Computed values

At the DFT (r2SCAN) level, H3 Li1 Mg1 in Pna21 shows a net spin moment of 0.00 μ_B/atom. At the r²SCAN+rVV10 level, O3 Sn2 in Pmn21 shows a formation energy of -1.70 eV atom⁻¹. At the r²SCAN+rVV10 level, Na5SbS4Cl2 in Amm2 shows a D_calc of 2.40 g/cm³, an E_compound − E_competing phases of 33 meV/atom and a crystal binding energy relative to isolated atoms of 3.26 eV atom⁻¹. According to DFT (r2SCAN), Zr6TcAs2 in P-62m has a r2SCAN resistivity of a square wire of width 8 nm at 300 K of 78.1 uOhm cm. At the anisotropic Eliashberg theory in r²SCAN level, Cu2 Ni1 Pd1 Sr4 in P-6m2 shows an anisotropic Migdal–Eliashberg critical temperature T_c calculated with r²SCAN of 0.0 K. According to DFT (r2SCAN), In2 S3 Se1 Zn1 in P21/m has a net spin moment of 0.00 μ_B/atom. According to DFT-LDA, Li1 P1 S2 in Cc has a TDDFT absorption depth at 30.4 nm of 383.0 nm, a TDDFT absorption depth at 58.4 nm of 21.3 nm, a reflectance at a wavelength of 30.4 nm from time-dependent density functional theory of 0.21 %, a reflectance at a wavelength of 58.4 nm from time-dependent density functional theory of 9.7 % and an α⁻¹(30.4 nm)/α⁻¹(58.4 nm) of 18.0. Experimentally, PdCu (Pm-3m) has a volume of 13.34 Å³/atom (diffraction). At the DFT (r2SCAN) level, CsCl-type PdCu shows an average volume per atom of 13.2 Å^3/atom. According to DFT (r2SCAN), Ag1 Na3 S2 in Ibam has a CBM effective mass of 0.42 m_0. According to r²SCAN, of the electrons alone, at long wavelengths, Be1 Cl4 Li2 in I-42m has a refractive index (RI) of 1.560 and a refractive index anisotropy (Δn) of 0.006. At the r²SCAN+rVV10 level, kawazulite (Bi2Te2Se) shows an area-normalized exfoliation energy of 18.3 meV Å⁻². According to r²SCAN with spin-orbit coupling, by independent particles and with the shift to HSE06's gap, at 589 nm, F8 Hg3 O2 Ta2 in P1 (gap: HSE06, wavelength: 589, thickness: 500) has a n(589 nm) with SOC (for ħω < direct E_g) of 2.62 and a birefringence at 589 nm (if below the direct band gap, with SOC) of 1.86. According to r²SCAN+rVV10, B1 Sc3 Sn1 in Pm-3m has a fraction of incident solar radiation absorbed by a flat surface of 52 %, a Q_LSP (−ε′/ε″) at 633 nm of 0.00, a reflectivity at 633 nm of 46 %, a daylight transmittance at a film thickness of 10 nm of 26 %, a reflectance difference between polarizations at 633 nm of 0 points and an avg. imaginary dielectric constant from band-to-band transitions (800–2500 nm) of 16.1. According to DFT (r2SCAN), Ca1 Na1 P1 in Amm2 has an electron Fröhlich coupling constant α of 1.06, a large-polaron binding energy E_p (electrons) of 34.8 meV, a Fröhlich polaron coupling constant α_h of valence-band holes of 1.95, a Fröhlich polaron binding energy for holes of 64.7 meV, a mean LO-phonon energy E_LO of 32 meV and an electronic dielectric constant used for the polaron calculation of 6.67. At the r²SCAN+rVV10 level, Ac1 K1 O2 in R-3m shows a formation energy of -2.82 eV atom⁻¹. At the DFT (r2SCAN) level, In1 Na1 Te2 in R-3m shows an electronic dielectric constant of 8.75. At the DFT (PBE) level, Ac2 Se1 in P4/nmm shows a D_calc of 7.74 g/cm³, an E_compound − E_competing phases of 87 meV/atom, a crystal binding energy relative to isolated atoms of 4.48 eV atom⁻¹ and a N(E_F) of 1.30 per eV per atom. According to DFT (r2SCAN), AlAsO3 in Pnma has a formation energy of -2.05 eV atom⁻¹. In the lab, F3 Sb1 (Ama2) shows a density of 4.385 g/cm³ (single crystal, directly measured density) and a cohesive energy of 3.66 eV per atom (heats of formation). At the r²SCAN+rVV10 level, F3 Sb1 in R-3 shows a D_calc of 4.55 g/cm³ and a crystal binding energy relative to isolated atoms of 3.80 eV atom⁻¹. At the DFT (r2SCAN) level, In1 Mg5 in P-3m1 shows a net spin moment of 0.00 μ_B/atom. According to DFT (r2SCAN), B2 Co3 Sc1 in P6/mmm has a D_calc of 6.68 g/cm³, an E_compound − E_competing phases of 6 meV/atom, a crystal binding energy relative to isolated atoms of 5.54 eV atom⁻¹ and a N(E_F) of 0.34 per eV per atom. At the DFT (r2SCAN) level, Fe1 Sb2 Zr6 in P-62m shows a largest atomic magnetic moment of 2.03 μB, a net magnetization of 0.00 T, an absolute spin polarisation at the Fermi level of 0.0 % and a min(E_non-FM) − E_FM of -5 meV per magnetic atom. According to DFT (r2SCAN), Ca1 Ir1 Sn2 in Cmcm has a D_calc of 8.77 g/cm³, an E_compound − E_competing phases of -48 meV/atom, a crystal binding energy relative to isolated atoms of 4.56 eV atom⁻¹ and a N(E_F) of 0.34 per eV per atom. At the r²SCAN+rVV10 level, K1 Pd1 Rb1 Te2 in Pmmn shows a minimum optical phonon frequency at q = 0 of 11 cm-1 and a top of the phonon spectrum at Γ with the LO–TO correction applied of 203 cm-1.